{"compound": "wurtzite GaN", "space_group": "P63mc", "method": "PET-OMat-S (machine-learned potential)", "formation energy [eV per atom]": -0.52, "measured": "formation enthalpy = -100 kJ/mol"}
{"compound": "FeWCoNi", "space_group": "Cmme, #67", "method": "GGA-PBEsol", "formation energy [eV per atom]": -0.06}
{"compound": "rock-salt HfN", "space_group": "Fm-3m", "method": "GGA-PBEsol", "remark": "doubtful: it includes the strain energy of another functional's geometry", "formation energy [eV per atom]": -1.89, "measured": "formation enthalpy = -373.6 kJ/mol, or -1.936 eV/atom (298.15 K)"}
{"compound": "Ru₂Fe₂PdNi₃", "space_group": "P4mm, #99", "method": "GGA-PBE", "formation energy [eV per atom]": 0.10}
{"compound": "Ni₃Sn₂Bi₂", "space_group": "C2/m, #12", "method": "GGA-PBEsol", "formation energy [eV per atom]": -0.13}
{"compound": "K₃B₂Ta₃O₁₂", "space_group": "P6̄2m, #189", "method": "GGA-PBEsol", "formation energy [eV per atom]": -2.71}
{"compound": "NbMnB2", "space_group": "Amm2", "method": "PET-OMat-S (machine-learned potential)", "formation energy [eV per atom]": -0.54}
{"compound": "SnGeS₂", "space_group": "Pmc2₁, #26", "system": "ultrathin sheet, 1 layer", "method": "r2SCAN+rVV10", "remark": "doubtful: it includes the strain energy of another functional's geometry", "formation energy [eV per atom]": -0.30}
{"compound": "NiIn₂", "space_group": "I4/mcm, #140", "method": "PET-OMat-S (machine-learned potential)", "formation energy [eV per atom]": -0.12}
{"compound": "Sc₂YN₃", "space_group": "I4/mmm, #139", "method": "PET-OMat-S (machine-learned potential)", "formation energy [eV per atom]": -1.85}
{"compound": "Ag3Ir", "space_group": "Pm-3m", "method": "GGA-PBEsol", "remark": "doubtful: it includes the strain energy of another functional's geometry", "formation energy [eV per atom]": 0.45}
{"compound": "Heusler LiAg₂Sn", "method": "PBE+D2", "remark": "doubtful: it includes the strain energy of another functional's geometry", "formation energy [eV per atom]": -0.47}